Computed values

| Crystal | Symmetry | Case | Theory | Remark | Atomic volume [Å3/atom] | experiment |
|---|---|---|---|---|---|---|
| IBr3 | P-1 | under 1 GPa pressure | MACE-MPA-0+D3(BJ) (machine-learned potential) | - | 34.2 | - |
| RhCoInAl | F-43m | - | vdW-DF3-opt1 | - | 14.1 | - |
| Sn2Au2CuAg | Immm | +2% [100] uniaxial strain | DFT (PBEsol) | - | 18.8 | - |
| NbTaHf5C3 | P3m1 | - | MACE-MPA-0 (machine-learned potential) | - | 16.5 | - |
| Cd2Sn2SeTe3 | P3m1 | - | r2SCAN+rVV10 | doubtful: this method may have relaxed the cell to another structure than the given one | 36.7 | - |
| R-phase FeBiO3 | - | +2% isotropic strain within the (11-20) plane | hybrid DFT (HSE06) | - | 12.9 | unstrained FeBiO3 (R3c): volume 12.46 Å³/atom (298 K, diffraction) |
| Ba2AuN | Cmcm | - | DFT (r2SCAN) | - | 27.4 | - |
| Pd2Ni2Fe7Cr3 | P4mm | - | DFT (PBEsol) | doubtful | 11.4 | - |
| PbAg2BeSe4 | I-4 | - | MACE-MPA-0 (machine-learned potential) | - | 25.7 | - |
| Pd2Co3Ni2 | C2/m | - | EAM (force field) | - | 12.3 | - |
| CdLiKS2 | C2/m | - | r2SCAN50+SOC | - | 24.5 | - |
| AuAl | P213 | - | DFT (PBEsol) | - | 16.4 | - |